Computed values

Crystal; Space group; System; expt.; Functional; Remark; Result
hexagonal BaZrS3; P6_3/mmc, no. 194; with the lattice vectors of BaZrSe3; unstrained BaZrS3 (Pnma): band gap = 1.92 eV (single crystal, 295 K, band-to-band photoluminescence); HSEsol; -; computed E_g^dir 0.991 eV
Y3AlO6; R3; -; -; GGA-PBE; doubtful; hole effective mass (harmonic mean over directions) 2.250 m_0
hexagonal Ni2Ge; P6_3/mmc, no. 194; -; -; LAK; -; density of states within about 0.2 eV of the Fermi energy 0.562 states/eV per atom
tetragonal AsCoO3; P4mm, no. 99; at 5 gigapascals; -; GGA-PBEsol; -; density of states within about 0.2 eV of the Fermi energy 0.435 states/eV per atom